First-principles data

According to DFT-LDA, AsSbSe3 [R3m, no. 160] has a shear modulus (Hill average) of 32.61 GPa, a Young's modulus (Hill average) of 80.32 GPa, an elastic constant C11 of 115.4 GPa, an elastic constant C12 of 30.28 GPa, an elastic constant C13 of 30.98 GPa and an elastic constant C33 of 57.33 GPa. According to vdW-DF, SnMgO2 [P4mm, no. 99] has a hole mass (harmonic mean over directions) of 1.950 m_e. At the DFT (PBEsol) level, lithium orthovanadate [Pmn21, no. 31] (P = 3 GPa) shows a volume of 10.1 Å³ per atom. Experimentally, Li3VO4 (Pmn21) at ambient pressure has a volume of 10.65 Å³/atom (diffraction). At the DFT (PBE) level, GaAl2P3 [Imm2, no. 44] shows a lowest optical phonon at the zone centre (negative if imaginary) of 114.5 cm⁻¹. According to DFT (PBE), Ga3AsBi2 [Imm2, no. 44] has a density of states within about 0.2 eV of the Fermi level of 0.085 states/eV per atom. At the DFT (r2SCAN) level, ZrSi2O6 [C222, no. 21] ((001) plane strained biaxially by +1.2%) shows a volume of 17.2 Å³ per atom. According to DFT (r2SCAN), scandium phosphate [I-4, no. 82] (remark: doubtful) has an electron effective mass of 0.68 electron masses. At the DFT (r2SCAN) level, Ge3Si [P-6m2, no. 187] (+1% axial strain in the [0001] direction) shows a lattice constant a of 3.946 Å, a lattice constant c of 13.18 Å, a density of 4.598 g/cm³, a mean distance to the nearest neighbour of 2.418 Å, a shortest distance from Si to its first shell of neighbours of 2.382 Å and a longest distance from Si to its first shell of neighbours of 2.419 Å. According to PBE+U, BaHf3O6 [P4/mmm, no. 123] (using the BaTi3O6 cell parameters) has a density of states within about 0.2 eV of the Fermi level of 0.467 states/eV per atom. According to DFT (PBEsol), BaSrTi2O6 [Pm] has an electron effective mass of 0.64 electron masses. According to AM05, K2MgH4 [I4/mmm] (+3.6% biaxial strain in the (001) plane) has a static dielectric constant of 9.6. According to DFT (PBE), Mn8PdSi2Sb4 [I-42m] has a magnetic moment of 1.28 μB per atom. At the DFT-LDA level, α-gallium phosphate (remark: without LO-TO splitting) shows a highest zone-center phonon of 1166 cm⁻¹. According to PET-OMat-S (machine-learned potential), PbSi5C6 [P3m1, no. 156] has an elastic constant C44 of 107.0 GPa, a Poisson's ratio (Hill average) of 0.191, a longitudinal speed of sound in a polycrystal of 8.414 km/s, a transverse speed of sound in a polycrystal of 5.200 km/s and an elastic Debye temperature of 752.6 K. At the DFT-LDA level, 1T-titanium diselenide ((0001) plane strained biaxially by +1.5%) shows a density of states within about 0.2 eV of the Fermi level of 0.321 states/eV per atom, a mean Fermi velocity of 3.907 10⁵ m/s, an energy relative to the unstrained cell of 3.915 meV/atom and a mean in-plane stress, positive in tension of 2.129 GPa. At the DFT (PBEsol) level, Ga3PAsSb [P3m1, no. 156] (using the In3PAsSb cell parameters) shows an elastic constant C44 of 25.55 GPa.